Within r²SCAN, Ru₂B₃ (space group P6₃/mmc) is found to have a density of states within about 0.4 eV of the Fermi level of 0.193 states/eV per atom.

Within r²SCAN, a (0001) film of Rh (about 13 Å thick) is found to have a work function of 5.09 eV.

The (110) face of Ta₅Mo₄Ni (space group P4/mmm) (6.8 Å film) was studied in SevenNet-0 (machine-learned potential), where its surface energy equals 2.56 J/m².

Within r²SCAN, the neutral v_{Se} defect in Ni₃InSnSe₂ (space group R3̄m) (28-atom cell, from the pure elements) is found to have a formation energy of 2.19 eV.

Within HSE06, a neutral Ta vacancy (site 4 of 5) in Zr3Ta5C8 (space group Cm) (48-atom cell, from the pure elements) (remark: doubtful: it includes the strain energy of another functional's geometry) is found to have a formation energy of 6.43 eV.

The Si_{Al} defect in PtPdAl (space group Pnma) (1 in 8) was studied in r²SCAN, where its density of states within about 0.4 eV of the Fermi level equals 0.316 states/eV per atom.

The (112̄0) face of BaSrBiAt (space group R3m) (10.0 Å film) was studied in sX-LDA, where its computed band gap equals 0.83 eV.

Sc₄Rh₂CoPd (space group R3̄m) was studied in PBEsol, where its elastic constant C33 equals 216.4 GPa, its elastic constant C44 equals 28.47 GPa, its Poisson's ratio (Hill average) equals 0.397, its longitudinal speed of sound in a polycrystal equals 5.054 km/s, its transverse speed of sound in a polycrystal equals 2.085 km/s and its elastic Debye temperature equals 278.3 K.

The neutral v_{In} defect in InTe (space group Fm3̄m) (32-atom cell) was studied in LDA, where its density of states within about 0.4 eV of the Fermi level equals 0.435 states/eV per atom.

Within PBEsol, the (010) surface of La2PtCuGe4 (space group Amm2) (4.3 Å film) is found to have a surface energy of 1.17 J/m².

Within HSE06, the Mg_{In} defect in Cu₂InMnSe₄ (space group I4̄2m) (1 in 4) is found to have a net spin moment of the cell of 15 μB and a largest spin moment on one atom of 4.237 μB.

The (100) face of Ta₂NbGa₂ (space group P4/mbm) (6.8 Å film) was studied in r²SCAN, where its surface energy equals 2.82 J/m².

Within HSE06, the (100) face of AlSnS₂ (space group I4/mcm) (3.9 Å film) (remark: doubtful) is found to have a density of states within about 0.2 eV of the Fermi level of 0.326 states/eV per atom.

The neutral Hᵢ defect in BaRh₂Si₉ (space group P1̄) (48-atom cell, from the pure elements) was studied in r2SCAN+SOC (remark: doubtful: it includes the strain energy of another functional's geometry), where its formation energy equals 0.60 eV.

The (100) surface of VCr7 (space group I4/mmm) (10.0 Å film) was studied in r2SCAN+rVV10, where its work function equals 4.96 eV.

The S_{O} defect (5-fold site) in Ba₄Ta₂O₉ (space group P6₃/m) (1 in 18) was studied in r2SCAN+D3(BJ)-ATM, where its substitution energy equals 2.84 eV.

The (110) face of MgLa₂Al (space group P4/mmm) (5.3 Å film) was studied in HSE06, where its computed band gap equals 0.00 eV.

Hf₃Ir₃Co₃Al₂In (space group Imm2) was studied in vdW-DF2, where its net magnetic moment equals 0.25 μB per atom.

Within PBEsol, the neutral S_{P} defect in Sc₄Sb₂PS (space group P2/m) (32-atom cell, from the pure elements) is found to have a formation energy of -0.79 eV.

Within r²SCAN, EuCuGa₃ (space group I4mm) (remark: not the ground state) is found to have a density of states within about 0.4 eV of the Fermi level of 1.307 states/eV per atom, a spin polarisation near the Fermi level of 74.83 % and a largest spin moment on one atom of 6.792 μB.

Within PBEsol, PdAu₃Cu₂In₃ (space group P6̄2m) is found to have a density of states within about 0.4 eV of the Fermi level of 0.327 states/eV per atom.

A (0001) film of CoNi₂ (about 12 Å thick ({111} on the underlying cubic axes)) was studied in LDA, where its density of states within about 0.2 eV of the Fermi level equals 1.308 states/eV per atom, its spin polarisation near the Fermi level equals -75.20 % and its largest spin moment on one atom equals 1.750 μB.

Within PBEsol, Te substituting for Zn in wurtzite ZnO (space group P63mc) (25% Te) is found to have a lattice constant a of 3.195 Å, a lattice constant c of 5.912 Å, a mean distance from the doped site to its 4 nearest neighbours of 2.661 Å and a change in volume per atom of 9.619 %.

The (101̄0) face of Zr₃O (space group R3̄c) (4.8 Å film) was studied in r2SCAN+rVV10, where its density of states within about 0.2 eV of the Fermi level equals 0.815 states/eV per atom.

The neutral v_{Sb} defect (site 2 of 2) in Al₄PAsSb₂ (space group I4̄) (40-atom cell) was studied in r²SCAN, where its mean outward shift of the defect site's first shell of neighbours equals -0.287 Å and its largest shift of a host atom equals 0.324 Å.

Ag₈In (space group I4/mmm) was studied in r2SCAN+D3(BJ)-ATM, where its density of states within about 0.2 eV of the Fermi level equals 0.258 states/eV per atom.

VCoAs (space group Pnma) was studied in PBEsol, where its net magnetic moment equals 0.26 μB per atom.

Within r²SCAN, the (001) surface of PtNi2 (space group I41/amd) (22.0 Å film) is found to have a work function of 5.24 eV.

Within optB86b-vdW, the (100) face of Ta₄Mo₃ (space group C2/m) (5.1 Å film) (remark: doubtful: it includes the strain energy of another functional's geometry) is found to have a surface energy of 3.22 J/m².

Within HSE06+D3, Sn₂WMo₂S₁₀ (space group Cm) is found to have a volume of 20.0 Å³ per atom.

The neutral Al_{Pd} defect in PdCuZnAl (space group P4mm) (32-atom cell) was studied in vdW-DF3-opt2, where its density of states within about 0.4 eV of the Fermi level equals 0.272 states/eV per atom.

Cu2ZnGeS2Se2 (space group Fmm2) was studied in HSE06, where its computed widest gap near the Fermi level equals 1.164 eV and its computed gap between filled and empty levels equals 1.164 eV. In the lab, Cu2ZnGeS2Se2 (alloy, I-4) shows a band gap of 1.69 eV (film, external quantum efficiency edge).